Simulation summary

BaAlH5 [Pna21]
functional: r2SCAN
total (electronic + ionic) dielectric constant: 15.4

SrS2C2N2 [C2/c]
functional: r2SCAN
total (electronic + ionic) dielectric constant: 7.0

Zn2GeO4 [I-42m]
functional: r2SCAN
total (electronic + ionic) dielectric constant: 7.0
experiment: Zn2GeO4 (R-3): static permittivity 7.02 (polycrystal, infrared dispersion analysis)

InTlSe2 [Fd-3m]
functional: r²SCAN+rVV10
total (electronic + ionic) dielectric constant: 34.3

OsAsTe [P2_1/c]
functional: r2SCAN
total (electronic + ionic) dielectric constant: 23.5

Li2PO2N [Cmc21]
functional: r2SCAN
total (electronic + ionic) dielectric constant: 6.3

BiCsF6 [R-3]
functional: r2SCAN
total (electronic + ionic) dielectric constant: 5.1

TlPtTa [F-43m]
functional: r2SCAN
total (electronic + ionic) dielectric constant: 26.9

Bi4O7 [Pnma]
functional: r²SCAN+rVV10
total (electronic + ionic) dielectric constant: 42.8

cubic perovskite MgRbF3
functional: HSE06
total (electronic + ionic) dielectric constant: 6.3

Ra2LiNaF6 [P4/mmm]
functional: r²SCAN+rVV10
total (electronic + ionic) dielectric constant: 16.2

Th2Te4O11Cl2 [P-1]
functional: r²SCAN+rVV10
total (electronic + ionic) dielectric constant: 18.5

NbCu2NaS4 [P-42m]
functional: r²SCAN+rVV10
total (electronic + ionic) dielectric constant: 6.2

AlPS4 [P-42c]
functional: r2SCAN
total (electronic + ionic) dielectric constant: 5.0

Ca3Li4Si2N6 [C2/m]
functional: r2SCAN
total (electronic + ionic) dielectric constant: 18.4

RbReO4 [I-42m]
functional: r2SCAN
total (electronic + ionic) dielectric constant: 3.9